compound, space group, system, functional, remark, result, expt.
In6GaAlP8, R3m, -, PBEsol, -, hole mass (harmonic mean over directions) 0.185 m_e; shear modulus (Hill average) 35.01 GPa; Young's modulus (Hill average) 90.10 GPa; elastic constant C11 123.0 GPa; elastic constant C12 46.47 GPa, -
Nb3CrC4, Pm-3m, -, AM05, -, density of states within about 0.2 eV of the Fermi level 0.368 states/eV per atom; spin polarisation near the Fermi level 4.21 %; largest spin moment on one atom 2.034 μB, -
Zn5Cu4, I4/mmm, at 8 GPa, PBEsol, -, lowest optical phonon at the zone centre (negative if imaginary) 116.1 cm⁻¹, -
LiSi2Sb3, Imm2, -, HSE06, -, energy of formation 0.01 eV per atom, -
RbCuZnSe2, Cmme, -, PET-MAD-S 1.6 (machine-learned potential), -, energy of formation -0.84 eV per atom, -
Li6S2Se, I4/mmm, biaxially strained by +0.75% in the (001) plane, r²SCAN, -, lattice constant a 4.122 Å; lattice constant c 17.33 Å; density 2.083 g/cm³; mean distance to the nearest neighbour 2.504 Å; shortest distance from S to its first shell of neighbours 2.496 Å; longest distance from S to its first shell of neighbours 2.499 Å, -
Ga2AsSb, R-3m, -, PET-OMAD-S (machine-learned potential), without LO-TO splitting, top optical phonon 146 cm⁻¹, -
Ti3TeSe5, P31m, -, r2SCAN+D3(BJ), -, energy of formation -1.22 eV per atom, -
V2AlC MAX phase, -, -, SOGGA, -, density of states within about 0.2 eV of the Fermi level 0.542 states/eV per atom, -
L12 Mn3Ge, Pm-3m, biaxially strained by -1% in the (001) plane, HSE06, -, density of states within about 0.2 eV of the Fermi level 0.581 states/eV per atom; spin polarisation near the Fermi level -54.87 %; largest spin moment on one atom 4.321 μB, "unstrained Mn3Ge (Pm-3m): ordered moment = 0.87 μB (powder, for Mn, saturation magnetisation per Mn)"
YMoC2, P63/mmc, -, HSE06, -, lowest optical phonon at the zone centre (negative if imaginary) 132.4 cm⁻¹, -
VW2N3, Cm, -, PBEsol, -, "density of states within about 0.2 eV of the Fermi level 0.504 states/eV per atom; shear modulus (Hill average) 230.1 GPa; Young's modulus (Hill average) 577.2 GPa; Drude plasma energy (mean over directions) 6.342 eV; resistivity times mean free path, ρλ (mean over directions) 6.684 10⁻¹⁶ Ω m²; Poisson's ratio (Hill average) 0.254", -
PbHgS2, P3m1, -, PET-OMAD-S (machine-learned potential), without LO-TO splitting, top optical phonon 270 cm⁻¹, -
Hf3ZrN4, Cmmm, -, HSE06, -, energy of formation -1.79 eV per atom, -
CaPdAu4, F-43m, -, HSE06, -, density of states within about 0.2 eV of the Fermi level 0.182 states/eV per atom, -
Al3PSb2, I-4m2, biaxially strained by -4.5% in the (001) plane, PBEsol on HSE06 bands+SOC, -, "electron mobility at 300 K (mean over directions) 325.7 cm²/(V s); electron mobility at 300 K (in the strained plane, on average) 289.9 cm²/(V s); electron mobility at 300 K (normal to the strained plane) 397.4 cm²/(V s); hole mobility at 300 K (mean over directions) 1312 cm²/(V s); hole mobility at 300 K (in the strained plane, on average) 1550 cm²/(V s); hole mobility at 300 K (normal to the strained plane) 835.0 cm²/(V s)", -
Li3InMn4Sn4, I4mm, -, MACE-MPA-0 (machine-learned potential), -, energy of formation 0.01 eV per atom, -
D03 Fe3Ge, -, -, PBEsol, -, net moment 1.27 μB per atom, saturation moment per atom = 1.323 μB (saturation magnetisation)
Na2GeN2, I4/mmm, biaxially strained by -0.75% in the (100) plane, CHGNet 0.3.0 (machine-learned potential), without LO-TO splitting, top optical phonon 860 cm⁻¹, -
VInO2, R-3m, -, PBEsol, -, energy of formation -1.76 eV per atom, -
WMo2Pt, P4/mmm, -, rev-vdW-DF2, -, energy of formation -0.08 eV per atom, -
Zn2PAt, I-42d, -, r²SCAN, -, calculated band gap 1.76 eV, -
wolframite InTaO4, -, biaxially strained by +0.5% in the (001) plane, HSE06, -, "calculated smallest direct gap 5.530 eV; energy relative to the unstrained cell 0.565 meV/atom; mean in-plane stress, positive in tension 1.488 GPa", -
TaNb2HfN4, Pmm2, -, r²SCAN, -, volume 11.1 Å³ per atom, -
CaZrIr2, P4/mmm, biaxially strained by -3% in the (001) plane, SOGGA, doubtful, mean Fermi velocity 7.138 10⁵ m/s, -
Nb4GeSiN2, P-6m2, -, r²SCAN, -, resistivity at 300 K 45.5 μΩ cm, -
GaBNP, P3m1, -, PBEsol, -, hole mass (harmonic mean over directions) 0.392 m_e, -
Ta2W3Ti2, R-3m, -, PET-MAD-S 1.6 (machine-learned potential), -, volume 16.6 Å³ per atom, -
Ti3N2, R-3c, -, r²SCAN, -, volume 11.1 Å³ per atom, -
Mg3ScGaO6, R3m, -, HSE06, -, mean electron mass 0.49 electron masses, -
YNi2Al, P4/mmm, -, HSEsol+SOC, -, calculated band gap 0.00 eV, -
Zn2C, P63/mmc, -, HSE12+SOC, -, density of states within about 0.2 eV of the Fermi level 0.250 states/eV per atom, -